First-principles data

SrCaPBr in R3m (keeping the SrCaAsBr lattice) was studied in LDA, where its theoretical minimum vertical band gap equals 1.516 eV. Hf2N2Se in Immm was studied in HSE06, where its theoretical minimum vertical band gap equals 2.895 eV. Mg3PCl3 in Pm-3m was studied in TPSSh, where its theoretical minimum vertical band gap equals 3.227 eV. Mg4HfSnO8 in F-43m was studied in DD-r2SCANH, where its theoretical minimum vertical band gap equals 5.907 eV. Li2PbGeS4 in I-42m (uniaxial [001] strain of -1.2%) was studied in LDA, where its theoretical minimum vertical band gap equals 2.207 eV. BaBeSiO4 in Cm was studied in r²SCAN, where its theoretical minimum vertical band gap equals 5.272 eV. Ba2BiNbO6 in R-3 ((0001) biaxial strain, ε = +1%) was studied in HSE06, where its theoretical minimum vertical band gap equals 3.199 eV. Measurements on Ba2BiNbO6 (double perovskite, R-3) find a smallest direct gap of 3.24 eV (film, UV-vis transmission and reflection). Within r2SCAN+D3(BJ), HfS2 in R-3m (at 1.5 GPa) is found to have a theoretical minimum vertical band gap of 2.202 eV. Ca2AuP in Fm-3m was studied in HSE06, where its theoretical minimum vertical band gap equals 0.652 eV. Ba3SrAg4Se6 in Cm ((100) biaxial strain, ε = -1.5%) was studied in B3PW91, where its theoretical minimum vertical band gap equals 2.313 eV. YAl3O6 in R3 (uniaxial [0001] strain of +1.5%) was studied in HSE06, where its theoretical minimum vertical band gap equals 7.030 eV, its elastic strain energy equals 1.948 meV/atom and its uniaxial tensile stress (negative in compression) equals 4.361 GPa. Within HSE06, GaAl4As5 in I-4 is found to have a theoretical minimum vertical band gap of 2.566 eV.